PtAu$_3$Bi$_2$Sn$_2$ (space group No. 156) / PET-MAD-S 1.6 (machine-learned potential) (remark: doubtful: the cell and its end members may not have kept one structure) / enthalpy of mixing ΔH$_{mix}$ from the P$\bar{6}$m2 end members Pt$_2$BiSn and Au$_2$BiSn -2.991 meV atom⁻¹
ordered Si$_{0.5}$Ge$_{0.5}$O$_2$ (space group No. 4), (100) surface, 13.2 Å thick film / GGA-PBEsol / ionization potential (IP) 6.7 eV
Nb$_2$HfO$_6$ (space group No. 136), (001) surface, 9.0 Å thick film / HSE (remark: doubtful: the cells may differ in a second way, such as a distortion that only some of them made, so their differences needn't come from the stated change) / calculated band gap 2.1 eV
MgO, (001) surface, 4.2 Å thick film / MACE-MPA-0 (machine-learned potential) / surface energy γ 0.7 J m⁻²; vs measured: surface energy = 1.15 J/m² ((001) face, extrapolated to 0 K)
zinc-blende BeTe, (110) surface, 11.9 Å thick film / DFT-LDA / calculated lowest direct bandgap 2.566 eV; vs measured: bulk BeTe (zinc blende, F-43m): smallest direct gap = 4.1 eV (300 K, optical reflection)
TaSi$_2$ (space group No. 139) / DFT-LDA / calculated band gap 0.0 eV; vs measured: TaSi2 (P6222): band gap = 0 eV (a metal, no gap)
CoNiB (space group No. 69), (110) surface, 5.4 Å thick film / GGA-PBE / E$_{vac}$ − E$_F$ 4.7 eV
B$_2$O$_3$ (space group No. 167), 2D sheet, 2 layers thick / DFT-LDA / ionization potential (IP) 7.4 eV
AuCu (space group Pmmn), (100) surface, 7.0 Å film / DFT-LDA / E$_{vac}$ − E$_F$ 5.2 eV
alpha-Al2O3 (space group R-3c) / GGA-PBEsol / V/N 9 Å^3/atom; vs measured: volume = 8.47 Å³/atom (300 K, diffraction)
Ga$_2$AlPAs$_2$ (space group No. 156) / GGA-PBEsol / bulk elastic modulus 75 GPa
ordered Sn$_{0.25}$Si$_{0.25}$Ge$_{0.5}$ (space group No. 115) / GGA-PBEsol / ρ$_{calc}$ 4.919 g/cm3 / average distance from each atom to its closest neighbor 2.482 Å / Si–neighbour distance averaged over the 4 closest atoms 2.440 Å / Sn–neighbour distance averaged over the 4 closest atoms 2.606 Å
InGaPAs (space group No. 160) / PBE+D3 / calculated occupied-unoccupied gap 0.000 eV
WO3 (space group Pm-3m) / GGA-PBEsol / V/N 14 Å^3/atom; vs measured: WO3 (P21/c): volume = 13.24 Å³/atom (diffraction)
hexagonal CdTe / GLLB-SC / calculated band gap 1.3 eV; vs measured: CdTe (P63mc): band gap = 1.47 eV (film, UV-Vis absorption)
HfZr$_2$CN$_2$ (space group No. 164), $\mathrm{N_{C}}$[0] defect, 24-atom cell, chemical potentials of the pure elements / GGA-PBE (remark: doubtful: it includes the strain energy of another functional's geometry) / E$_{form}$ -1.6 eV
In3Al2As2Sb3 (space group R3m) / PET-MAD-S 1.6 (machine-learned potential) / bulk elastic modulus 50 GPa
CSi$_7$ (space group No. 160), (11$\bar{2}$0) surface, 9.1 Å thick film / DFT-LDA / electronic density of states near the Fermi level (within about 0.2 eV) 0.250 states/eV per atom
WMoO6 (space group P4mm), V substituting for W, 1 in 4 / GGA-PBE (remark: doubtful) / total magnetic moment per cell 0.106 μ_B / maximum local spin moment 0.009 μ_B
TiSiO$_4$ (space group No. 216), $\mathrm{Sb_{Ti}}$ defect, sublattice concentration 1/4 / GGA-PBEsol / total magnetic moment per cell 1 μ_B / maximum local spin moment 0.152 μ_B
MgSnN$_2$ (space group No. 187) / r²SCAN / electronic density of states near the Fermi level (within about 0.4 eV) 0.031 states/eV per atom
CeSiO$_4$ (space group No. 141) / GGA-PBE / V/N 13 Å^3/atom; vs measured: volume = 12.49 Å³/atom (diffraction)
Cd2Zn3O5 (space group Imm2) / GGA-PBE / V/N 14 Å^3/atom
HfSiC$_2$ (space group No. 160), $\mathrm{C_{i}}$[0] defect, biaxial ε$_∥$ = +2.25%, (0001) plane in the ordered lattice's basis, cell size 28 atoms, μ$_i$ at pure-element values / GGA-PBE / E$_{form}$ 1.5 eV